DFT results

Rb<sub>5</sub>AgTe<sub>3</sub> [P-62m], at 1 GPa by LDA -> hole conductivity effective mass (directional harmonic mean) 1.795 m0
MgMnSSe [R3m] by HSE (remark: not the ground state) -> calculated E<sub>gap</sub> 2.0 eV
GePb7C7Sn [P3m1] by MACE-MPA-0 (machine-learned potential) -> enthalpy of formation 1.2 eV/atom
hexagonal Rb<sub>3</sub>Sb, -2.4% biaxial strain in the (0001) plane by GGA-PBEsol -> volume per atom 46 Å^3/atom
AcH<sub>2</sub> [Fm-3m], -2.25% uniaxial strain along [111], other dimensions held by SevenNet-l3i5 (machine-learned potential) (remark: without LO-TO splitting) -> highest Γ-point phonon frequency 927 cm-1
Rb<sub>2</sub>FCl [P4/mmm] by GGA-PBEsol (remark: without LO-TO splitting) -> highest Γ-point phonon frequency 173 cm-1
ordered GaP<sub>0.5</sub>As<sub>0.5</sub> [F-43m] by B3LYP -> calculated E<sub>gap</sub> 2.3 eV; vs lab value: GaP0.5As0.5 (alloy, F-43m): band gap = 2.0 eV (300 K)
Mg2Ge3O8 [P63mc] by GGA-PBE (remark: doubtful) -> hole conductivity effective mass (directional harmonic mean) 3.795 m0